Simulation summary

Mo3O7F2 [C2] was studied in r2SCAN, for the best-conducting or the mean polarisation, where its energy of the lowest-lying plasmon mode for the most conducting or the mean polarization equals 2.00 eV.

Zr2Hf3C2 [P2_1/m] was studied in r2SCAN, from the Fermi surface, where its mean plasma frequency equals 2.43 eV.

TlZnLaSr [F-43m] was studied in r²SCAN, where its net magnetic moment μ equals 0.00 μB/atom.

Within HSE, Cs3As4OCl6F7 [P1] is found to have a net magnetic moment μ of 0.00 μB/atom.

Within DD-r2SCANH with spin-orbit coupling, Bi2Y2O7 [P2_1] is found to have a DD-r²SCANH Eg(min. direct) − Eg(fundamental) of 0.02 eV.

ZnGa2GeN4 [Pmn21] (temperature: 300) was studied in HSE, where its largest eigenvalue of the κl tensor at 300 K (HSE06 + BTE) equals 95.47 W/(m K), its average lattice thermal conductivity without isotope scattering at 300 K from the Boltzmann transport equation using HSE06 equals 101.21 W/(m K), its Γ_4ph/Γ_total of heat-carrying modes (300 K, BTE, HSE06) equals 3.5 %, its phonon mean free path at which the normalized cumulative κL reaches 0.5 (BTE with HSE06, T = 300 K) equals 595.5 nm, its κL along a at 300 K (HSE06, BTE) equals 90.14 W/(m K) and its HSE06 phonon thermal conductivity in the b direction at 300 K from Boltzmann transport theory equals 92.51 W/(m K).

Re2Ta3B2 [Cmmm] was studied in r²SCAN, where its calculated energy gap equals 0.00 eV.

Within optB86b-vdW, CaAuI [P-3m1] is found to have a net magnetic moment μ of 0.00 μB/atom.

Within r²SCAN, Ga3In8AuCs8 [R-3c] (temperature: 300) is found to have a LTC in the direction of easiest heat flow at 300 K from the phonon Boltzmann equation at the r2SCAN level of 0.23 W/(m K), a κL (avg., isotopically pure, 300 K, r2SCAN-BTE) of 0.23 W/(m K), a Γ_4ph/Γ_total of heat-carrying phonons at 300 K (r2SCAN, BTE) of 12.0 %, a MFP below which phonons contribute 50% of κ_lat at 300 K (r²SCAN, BTE) of 18.6 nm, a κph,a (300 K, r2SCAN BTE) of 0.23 W/(m K) and a κL along b at 300 K (r2SCAN, phonon BTE) of 0.23 W/(m K).

ScLaSi2O4N2 [C2/c] was studied in HSE, where its average volume per atom equals 12.0 A^3/atom.

AsSe2 [P-3m1] was studied in r2SCAN, for the best-conducting or the mean polarisation, where its photon energy at which the interband ε2 reaches 1 for the best-conducting or the mean polarization equals 0.38 eV.

Within r²SCAN, Be2MgH6 [P-31m] is found to have an E_form of -0.07 eV/atom.

YOF [P-4] was studied in r²SCAN, where its shear modulus G equals 59 GPa and its E equals 153 GPa.

Within DD-r2SCANH, Al2SiO5 [Pmmn] is found to have a calculated energy gap of 9.35 eV. Experimentally, Al2SiO5 (Pnma) has a band gap of 9.1 eV (single crystal, XPS valence edge plus core-level electron energy loss onset).

Within r²SCAN, Zn2PtHf [Fm-3m] is found to have an average volume per atom of 15.3 A^3/atom.

Within r²SCAN, In4Se3 [Pnnm] is found to have a mean sound velocity (Debye average) of 1.85 km/s, a fastest elastic wave speed in any crystal direction of 3.35 km/s, a minimum sound velocity over all directions of 1.24 km/s, a Zac (polycrystalline) of 16.9 MRayl and a minimum lattice thermal conductivity at 300 K (Cahill model) of 0.37 W/(m K). As measured, it has a mean speed of sound of 2.01 km/s (ultrasonic pulse-echo).

Ba10O9 [P4/mmm] was studied in r2SCAN+rVV10, where its density equals 5.96 g/cm3, its energy above the lowest-energy combination of other phases equals 26 meV/atom, its E_coh equals 5.18 eV/atom and its density of states at the Fermi energy equals 0.21 per eV per atom.

Sn2Ba3O5S2 [I4/mmm] was studied in G₀W₀@r2SCAN, where its onset energy of fast electron-initiated impact ionization (G0W0) equals 11.0 eV, its calculated G0W0 quasiparticle gap used in the ionisation rate calculation equals 2.11 eV, its onset of fast hole impact ionization (II) in one-shot GW equals 5.6 eV and its G0W0 electron lifetime at 15 eV above the CBM equals 1.63 fs.

Within r2SCAN+rVV10, SnS2O8 [P-3] is found to have a shear modulus G of 32 GPa and an E of 74 GPa.

Zr3Sc2N6 [C2/m] was studied in r2SCAN with the gap of HSE06, with independent particles, where its optical constant k of the film at 248 nm equals 1.15 and its film refractive index at 248 nm equals 2.53.

CrAs [P63/mmc] was studied in r²SCAN, where its maximum magnetic moment on an individual atom equals 2.84 μ_B, its Js equals 0.00 T, its absolute spin polarisation at the Fermi level equals 0.00 % and its E(lowest non-FM order) − E(FM) equals -26.2 meV per magnetic atom. In experiments on CrAs (Pnma), the ordered moment is 1.7 μB (for Cr, by neutron diffraction). In experiments on CrAs (zincblende, F-43m), the saturation magnetisation is 0.704 T.

GeSe [Cmc2_1] was studied in HSE06, on the structure from r2SCAN+D4, where its optical dielectric constant ε∞ calculated with HSE06 equals 21.12.

TiCdO3 [R3c] was studied in HSE06, on the structure from r2SCAN, where its optical dielectric constant ε∞ calculated with HSE06 equals 5.14.

The (100) facet of Hg2Er5Te2 [Cmce] was studied in r2SCAN+rVV10, where its work function φ equals 3.61 eV.